Crystal & Space group & System & Functional & Result & expt. \\
\hline
V4Pd5 & I4/mmm & - & r2SCAN & atomic volume 14.5 Å³ per atom & - \\
BaB2S4 & Cc & - & HSE06 & calculated bandgap energy 3.59 eV & - \\
tetragonal RbNa3Li12Si4O16 & #87 & - & r2SCAN & bulk modulus B 77 GPa & - \\
orthorhombic NaTa3O8 & #72 & - & r2SCAN & Fröhlich electron–LO-phonon coupling constant α for the conduction band 2.68; binding energy of the large electron polaron 200.3 meV; phonon-renormalised electron mass (Fröhlich polaron) 2.221 mₑ; Fröhlich coupling constant for holes 3.20; binding energy of the large hole polaron 244.3 meV; high-frequency dielectric constant ε∞ used in the polaron model 5.18 & - \\
CaAu2 & Imma & compare: elements & RPBE & volume calculated with the RPBE functional 23.97 Å³ per atom; RPBE formation energy -0.723 eV atom⁻¹ & volume = 21.88 Å³/atom (diffraction) \\
orthorhombic CaNiIn2 & #63 & - & r2SCAN & G 34 GPa; Young's modulus E 87 GPa & - \\
double perovskite barium manganese tungstate & - & (110) surface & r2SCAN+U & ionisation energy 4.85 eV & - \\
tetragonal Ba16Zr12Ti3SiO48 & #107 & (110) surface & r2SCAN & γ_surf 1.09 J m-2 & - \\
cubic LaPt7 & #225 & spin-unpolarized & r2SCAN & ρ_calc 18.53 g/cm^3; energy of cohesion 5.83 eV atom⁻¹; electronic DOS g(EF) 1.087 per eV per atom & - \\
orthorhombic SrZn5 & #62 & (101) surface & r2SCAN & r²SCAN adsorption energy E_ads of molecularly adsorbed CH4 -0.20 eV & - \\
hexagonal Bi2Ta3S6 & #193 & - & r2SCAN+rVV10 & G 28 GPa; Young's modulus E 75 GPa & - \\
orthorhombic Ir4Ge & #65 & - & r2SCAN & E_f 0.16 eV atom⁻¹ & - \\